| compound | symmetry | case | functional | result | expt. |
|---|---|---|---|---|---|
| SnPtGe | F-43m, no. 216 | - | PET-OMat-S (machine-learned potential) | softest optical mode frequency at q = 0 (negative if unstable) 124.5 cm-1 | - |
| K2AlH5 | P4/mmm, no. 123 | - | GW (G0W0 from r2SCAN) | theoretical lowest direct bandgap 5.223 eV | - |
| nickel arsenide sulfide | Pmn21, no. 31 | - | DFT-PBEsol | average volume per atom 15.2 Å^3/atom | NiAsS (P213): volume 15.28 Å³/atom (diffraction) |
| Cd4SeS2Te | Pm | - | DFT (LDA) | theoretical VBM–CBM gap 0.34 eV | - |
| tetragonal germanium oxide | - | +2% uniaxial deformation along [110] | DFT (LDA) | softest optical mode frequency at q = 0 (negative if unstable) 155.7 cm-1; mean high-frequency relative permittivity 4.358; mean long-wavelength refractive index 2.088 | unstrained GeO2 (P42/mnm): electronic permittivity 4.1 (in the basal plane); unstrained GeO2 (tetragonal, rutile, P42/mnm): refractive index 2.05 |
| Fe2CoPd2Ni | P4mm, no. 99 | - | DFT-r2SCAN | net spin moment 1.58 μ_B/atom | - |
| Cu2CrScO4 | C2/m | - | HSEsol | highest spin magnetic moment among all atomic sites 2.890 Bohr magnetons | - |
| alpha-Ga2O3 | R-3c | - | DFT-HSE06 | theoretical lowest direct bandgap 4.805 eV | smallest direct gap 5.32 eV (corundum) |
| K2Li2SnTe4 | Fmm2, no. 42 | +3.6% biaxial strain in (001), no Poisson relaxation | DFT-r2SCAN | static ε_r 10.9 | - |
| MoPt3 | P4/mmm, no. 123 | - | PET-OMAD-S (machine-learned potential) | average volume per atom 15.0 Å^3/atom | - |
| Mg2NiPd | Fm-3m, no. 225 | - | MS2 | average volume per atom 14.6 Å^3/atom | - |
| LiTeF6 | Fm-3m, no. 225 | - | optB88-vdW | average volume per atom 16.4 Å^3/atom | - |
| Sc3Ir2Cu | P4/mmm, no. 123 | - | DFT-PBEsol | softest optical mode frequency at q = 0 (negative if unstable) 80.65 cm-1; e-ph resistivity at 300 K (I ∥ ab) 13.44 μΩ-cm; phonon contribution to the c-axis resistivity at 300 K 9.821 μΩ-cm; electron-phonon coupling parameter 0.256; electron mean free path at 300 K 14.27 nm | - |
| CaCu4P2 | R-3m, no. 166 | +0.5% (0001) biaxial strain | DFT-PBEsol | softest optical mode frequency at q = 0 (negative if unstable) 89.35 cm-1 | - |
| B19 WIr | - | -2.25% (010) biaxial strain | DFT-PBEsol | average volume per atom 14.3 Å^3/atom | unstrained WIr (Pmma): volume 14.78 Å³/atom (diffraction) |
| V5Pd | P4/mmm | - | DFT-PBEsol | average volume per atom 13.2 Å^3/atom | - |